| crystal | symmetry | case | method | theoretical band gap [eV] | observed |
|---|---|---|---|---|---|
| orthorhombic SbF3 | Ama2 | - | GW (G0W0@PBEsol) | 6.84 | optical gap 4.3 eV (UV-vis-NIR absorption edge) |
| orthorhombic AgRbCs2F4 | Immm | - | DFT-LDA | 2.13 | - |
| trigonal Sn2NiAgPd | P3m1 | - | HISS | 0.00 | - |
| BeO | I4/m | +4.5% biaxial strain in the (001) plane, other dimensions held | DFT (PBEsol) | 5.76 | unstrained BeO (wurtzite, P63mc): band gap 10.6 eV |
| ZnSiN2 | I-42d | at 3 GPa | TASK | 4.39 | - |
| HfZrAl2 | Amm2 | - | DFT (PBEsol) | 0.00 | - |
| Cd2HgZnTe4 | Pmm2 | - | r2SCAN meta-GGA | 0.74 | - |
| tetragonal Sn2Au2La | I4/mmm | fixed LaAu2Ge2 cell | MS0 | 0.00 | - |
| LaHfNbO6 | P-31c | -1% biaxial strain in the (0001) plane | HSE12+SOC | 5.89 | - |
| MnFe2 | Cmcm | - | DFT (PBEsol) | 0.00 | - |
| tetragonal Au2PtY | I4/mmm | - | HSE06 hybrid DFT | 0.00 | - |
| trigonal MgKPCl6 | P312 | under biaxial strain of +1.2% in the (10-10) plane | PBEsol0 | 4.78 | - |
| orthorhombic AlKS2 | Ama2 | - | HSE06 hybrid DFT | 4.20 | - |
| wolframite-type WMgO4 | - | under biaxial strain of +1% in the (001) plane | HSE06 hybrid DFT | 4.94 | unstrained WMgO4 (wolframite, monoclinic, P2/c): band gap 4.06 eV |
| cubic ordered Mg0.75Zn0.25O | Pm-3m | - | HSE06 hybrid DFT | 4.15 | - |
| Pb4S3Te | C2/m | - | evGW0@r²SCAN | 0.88 | - |